First-principles data

Calculations on calcium ruthenium trioxide (space group P6_322) with r²SCAN (remark: has imaginary modes; without LO-TO splitting) yield a highest zone-center phonon of 682 cm⁻¹.

With r²SCAN, we obtain for La4CuAl3O12 (space group Im-3m) (remark: has imaginary modes; without LO-TO splitting) a highest zone-center phonon of 735 cm⁻¹.

With r²SCAN, we obtain for tetragonal LaOF (space group P4/nmm) (remark: without LO-TO splitting) a highest zone-center phonon of 490 cm⁻¹.

With r²SCAN, we obtain for BaZn3V2O8(OH)2 (space group R-3m) (remark: has imaginary modes; without LO-TO splitting) a highest zone-center phonon of 3033 cm⁻¹.

With r²SCAN, we obtain for YScN2 (space group R-3m) (remark: without LO-TO splitting) a highest zone-center phonon of 605 cm⁻¹.

Calculations on Heusler LiAg2Sn (space group Fm-3m) with r²SCAN (remark: has imaginary modes; without LO-TO splitting) yield a highest zone-center phonon of 267 cm⁻¹.

With r²SCAN, we obtain for calcium diamide (space group P2_1/c) (remark: without LO-TO splitting) a highest zone-center phonon of 3488 cm⁻¹.

With r2SCAN+rVV10, we obtain for TeSe2 (space group P1) (remark: without LO-TO splitting) a highest zone-center phonon of 222 cm⁻¹.

Calculations on CuNbS3 (space group Pnma) with r²SCAN (remark: without LO-TO splitting) yield a highest zone-center phonon of 436 cm⁻¹.

Calculations on Cs5Nb2S4Cl9 (space group Immm) with r2SCAN+rVV10 (remark: without LO-TO splitting) yield a highest zone-center phonon of 601 cm⁻¹.

With r²SCAN, we obtain for nickel(II) bis(hydrogencyanamide) (space group Pnnm) (remark: without LO-TO splitting) a highest zone-center phonon of 3466 cm⁻¹.

With r2SCAN+U, we obtain for rubidium iron tetrafluoride (space group Pbcm) (remark: without LO-TO splitting) a highest zone-center phonon of 580 cm⁻¹.

Calculations on KCoPO4·H2O (space group Pc) with r2SCAN+U (remark: without LO-TO splitting) yield a highest zone-center phonon of 3502 cm⁻¹.

With r2SCAN+rVV10, we obtain for KLiTiSe3 (space group C2/c) (remark: without LO-TO splitting) a highest zone-center phonon of 363 cm⁻¹.

Calculations on Ni-diopside (CaNiSi2O6) with r2SCAN+U (remark: without LO-TO splitting) yield a highest zone-center phonon of 1047 cm⁻¹.

With PBEsol+U, we obtain for ZnVO3 (space group Cmcm) (remark: without LO-TO splitting) a highest zone-center phonon of 970 cm⁻¹.

With r²SCAN, we obtain for CaSc(BO3)2 (space group R-3) (remark: without LO-TO splitting) a highest zone-center phonon of 1219 cm⁻¹.

Calculations on BaTe3O8 (space group C2/c) with r²SCAN (remark: without LO-TO splitting) yield a highest zone-center phonon of 758 cm⁻¹.

With r²SCAN, we obtain for Y5AgS8 (space group I-4) (remark: without LO-TO splitting) a highest zone-center phonon of 319 cm⁻¹.

Calculations on BaZnSe2 (space group Pnma) with r2SCAN+rVV10 (remark: without LO-TO splitting) yield a highest zone-center phonon of 267 cm⁻¹.

Calculations on TeO3 (space group C2/m) with r2SCAN+rVV10 (remark: without LO-TO splitting) yield a highest zone-center phonon of 694 cm⁻¹.

Calculations on CaLaCoNbO6 (space group Pc) with r2SCAN+U (remark: without LO-TO splitting) yield a highest zone-center phonon of 748 cm⁻¹.

With r2SCAN+rVV10, we obtain for GeSb4S7 (space group P2_1/m) (remark: without LO-TO splitting) a highest zone-center phonon of 347 cm⁻¹.

With r²SCAN, we obtain for Ag3AsSe3 (space group R3c) (remark: has imaginary modes; without LO-TO splitting) a highest zone-center phonon of 248 cm⁻¹.

With r2SCAN+rVV10, we obtain for chalcostibite CuSbS2 (space group Pnma) (remark: without LO-TO splitting) a highest zone-center phonon of 347 cm⁻¹. In experiments on CuSbS2 (orthorhombic chalcostibite, Pnma), the highest zone-centre phonon is 332 cm⁻¹ (film, Raman spectroscopy).

Calculations on La4RhO7 (space group C2/m) with r²SCAN (remark: without LO-TO splitting) yield a highest zone-center phonon of 586 cm⁻¹.

Calculations on Mg6Ge2Si (space group Immm) with r²SCAN (remark: without LO-TO splitting) yield a highest zone-center phonon of 317 cm⁻¹.

Calculations on BaSmCuS3 (space group Cmcm) with r²SCAN (remark: without LO-TO splitting) yield a highest zone-center phonon of 320 cm⁻¹.

With r²SCAN, we obtain for CaSnO2S (space group P4mm) (remark: without LO-TO splitting) a highest zone-center phonon of 610 cm⁻¹.

With r²SCAN, we obtain for Ca2AuN (space group Cmcm) (remark: without LO-TO splitting) a highest zone-center phonon of 470 cm⁻¹.

With r²SCAN, we obtain for adamite (Zn2(AsO4)(OH)) (remark: without LO-TO splitting) a highest zone-center phonon of 3742 cm⁻¹. As measured, it has a highest zone-centre phonon of 3540 cm⁻¹ (powder, FTIR transmission).

With r2SCAN+rVV10, we obtain for HgCd3S4 (space group P-43m) (remark: without LO-TO splitting) a highest zone-center phonon of 290 cm⁻¹.